When hexagonal CoCu in No. 194 is calculated with PET-OMat-S (machine-learned potential), the bulk elastic modulus is 170 GPa.
When the (11$\bar{2}$0) surface plane of rhombohedral ordered Ga$_{0.4}$Al$_{0.6}$As in No. 160 (d$_{slab}$ = 4.1 Å) is calculated with DFT (PBE), the surface energy σ is 0.5 J m⁻².
When cuprite cuprous oxide is calculated with DFT (PBE), the V/N is 13 Å3/atom. In experiments on it, the volume is 12.96 Å³/atom (diffraction).
When hexagonal Y$_3$NiPd$_2$Al$_3$ in No. 174 is calculated with DFT (LDA), the V/N is 18 Å3/atom.
We ran DFT (PBE) on the (100) surface of AuCu2Sn in Ama2 (4.4 Å film) and found that its N(E) within ~0.2 eV of E$_F$ is 0.450 states/eV per atom.
When the (11$\bar{2}$0) surface plane of rhombohedral TiNbRu$_4$Al$_2$ in No. 166 (d$_{slab}$ = 4.3 Å) is calculated with DFT (PBEsol), the work function is 4.7 eV.
When the (110) surface plane of chalcopyrite silver gallium sulfide (d$_{slab}$ = 4.0 Å) is calculated with DFT (LDA), the ionization potential is 6.4 eV.
When MgLa2TiO6 in P21/c is calculated with DFT (PBE), the calculated VBM–CBM gap is 3.4 eV.
We ran DFT (LDA) on beta-silicon nitride and found that its calculated widest gap in the density of states around E$_F$ is 4.151 eV and its calculated highest occupied to lowest unoccupied eigenvalue gap is 4.151 eV. Measurements on Si3N4 (c (cubic), Fd-3m) find a band gap of 4.8 eV.
We ran DFT (PBE) on the (10$\bar{1}$0) surface plane of hcp zinc (d$_{slab}$ = 9.2 Å) and found that its average nearest-neighbor distance is 2.656 angstrom, its vertical distance between the film's topmost and bottommost nuclei is 7.391 angstrom and its shortest nearest-neighbor distance is 2.656 angstrom.
When cubic Cu$_3$Sn$_4$O$_{12}$ in No. 204 is calculated with DFT (PBEsol), the N(E) within ~0.4 eV of E$_F$ is 0.322 states/eV per atom, the spin polarization around the Fermi energy is 33.29 % and the largest single-site spin moment (m$_{max}$) is 0.175 Bohr magnetons.
We ran DFT (PBE) on delafossite silver aluminate in No. 166 and found that its length of lattice vector a is 2.923 angstrom and its cell length c is 18.55 angstrom. As measured, it has a = 2.89, c = 18.27 Å (3-layer polytype, powder).
We ran DFT (PBEsol) on the (100) surface plane of tetragonal ordered Sc$_{0.75}$Al$_{0.25}$N in No. 139 (d$_{slab}$ = 8.8 Å) and found that its ionization potential is 3.6 eV.
When the (010) surface plane of baddeleyite (zirconia) (d$_{slab}$ = 10.4 Å) is calculated with DFT (LDA), the ionization potential is 3.9 eV.
When the (111) surface plane of cubic W$_3$Ag in No. 221 (d$_{slab}$ = 6.9 Å) is calculated with BLYP (remark: doubtful: it includes the strain energy of another functional's geometry), the surface energy σ is 1.9 J m⁻².
When the (110) surface plane of cubic MnFePdSi in No. 216 (d$_{slab}$ = 8.2 Å) is calculated with DFT (r2SCAN), the calculated VBM–CBM gap is 0.0 eV.
When rhombohedral alumina in No. 160 is calculated with RPBE, the calculated widest gap in the density of states around E$_F$ is 4.396 eV and the calculated highest occupied to lowest unoccupied eigenvalue gap is 4.396 eV. Experiment gives Al2O3 (phase not stated) a band gap of 8.8 eV (approximate).
We ran DFT (PBE) on orthorhombic Mg$_3$ZnS$_3$Te in No. 38 and found that its E$_{form}$ is -1.1 eV atom⁻¹.
We ran DFT (r2SCAN) on monoclinic ordered Hf$_{0.5}$Ti$_{0.5}$Se$_2$ in No. 11 and found that its calculated VBM–CBM gap is 0.6 eV.
We ran PET-OMat-S (machine-learned potential) on the neutral point defect Ga$_{Co}$ in Heusler Co$_2$MnGa in No. 225 (32-atom host supercell, chemical potentials taken from the elemental phases) and found that its defect formation energy is 0.8 eV.
We ran DFT (r2SCAN) on the (11$\bar{2}$0) surface plane of trigonal ordered Si$_{0.5}$Ge$_{0.25}$Sn$_{0.25}$ in No. 156 (slab thickness 8.2 Å, H-passivated) and found that its slab thickness between the outermost non-H nuclei is 6.309 angstrom and its d$_{min}$ (non-H atoms only) is 2.357 angstrom.
When BaCdPF in P4/nmm is calculated with BLYP (remark: doubtful: it includes the strain energy of another functional's geometry), the E$_{form}$ is -1.9 eV atom⁻¹.
When the point defect Ge$_{P}$ (next to 1 In and 3 Tl) in monoclinic TlInP$_2$ in No. 8 (-2% biaxial strain in the (11$\bar{2}$0) plane (cubic {110}), 25% Ge substitution) is calculated with PW91, the calculated highest occupied to lowest unoccupied eigenvalue gap is 0.000 eV.
When monoclinic ScInAlGaN$_4$ in No. 10 is calculated with DFT (PBEsol) (remark: doubtful), the ε$_s$ is 45.
We ran DFT (PBE) on the (110) surface plane of tetragonal TiNbRu$_2$ in No. 123 (d$_{slab}$ = 8.6 Å) and found that its surface energy σ is 2.3 J m⁻².
We ran DFT (r2SCAN) on the (11-20) surface of Y3In2N5 in R-3m (5.2 Å film) and found that its surface energy σ is 2.3 J m⁻².
We ran r²SCAN+D3(BJ) on rhombohedral NaLiTa$_2$O$_6$ in No. 146 and found that its V/N is 12 Å3/atom.
We ran DFT (PBEsol) on rhombohedral LiVOS in No. 160 and found that its N(E) within ~0.2 eV of E$_F$ is 0.315 states/eV per atom and its Fermi velocity averaged over the Fermi surface is 2.576 10⁵ m/s.
When cubic SrTiO3 in Pm-3m is calculated with hybrid DFT (HSE06), the calculated VBM–CBM gap is 3.2 eV. As measured, SrTiO3 (Pm-3m) has a band gap of 3.2 eV (298 K).
When the point defect Fe$_{V}$ in rhombohedral Ta$_2$VB$_6$ in No. 166 (1 in every 4 substituted) is calculated with DFT (PBE), the length of lattice vector a is 5.304 angstrom, the cell length c is 9.815 angstrom, the doped-site bond distance d$_{avg}$, averaged over the 12 nearest neighbours is 2.406 angstrom and the ΔV$_{atom}$/V$_{atom}$ is 0.224 %.
We ran r²SCAN+rVV10 on the (101) surface of Bi2O2Se in I4/mmm (11.1 Å film) (remark: doubtful: it includes the strain energy of another functional's geometry) and found that its surface energy σ is 0.7 J m⁻².
When monoclinic Si$_8$GeC$_3$ in No. 6 is calculated with DFT (PBEsol), the E$_{form}$ is 0.3 eV atom⁻¹.